Calculated properties

At the PBEsol level, C16 Zr₂Fe (under uniaxial strain of +0.5% in the [100] direction) shows a lowest optical phonon at the zone centre (negative if imaginary) of 71.46 cm⁻¹. At the PET-MAD-S 1.6 (machine-learned potential) level, In4Ga3P3Sb4 in Cm (at 1.5 GPa) shows a volume of 27.4 Å³ per atom. At the revPBE level, NaCl-type GaP shows a volume of 17.5 Å³ per atom. When GaP (F-43m) is measured, the volume is 20.24 Å³/atom (diffraction). According to PBEsol, ordered Ga₀.₇₅Al₀.₂₅P in #8 has a computed smallest direct gap of 1.723 eV. According to PBE, InB₃P₄ in #160 (P = 3 GPa) has a lattice constant a of 3.148 Å, a lattice constant c of 40.01 Å, a density of 3.935 g/cm³, a mean distance to the nearest neighbour of 2.025 Å and a mean distance from the In site to its first shell of neighbours of 2.673 Å. According to GFN1-xTB (tight binding), ordered Si₂.₅Ge₀.₅N₄ in #6 ((001)-plane biaxial strain: -1.5%) has a volume of 11.4 Å³ per atom. At the HSE06@PBE level, HfSi₅N₈ in #6 ((001)-plane biaxial strain: +2.4%) shows a computed smallest direct gap of 4.521 eV. According to r2SCAN, Ge5SiN8 in I-4 (+1% biaxial strain in the (001) plane) has a volume of 11.1 Å³ per atom.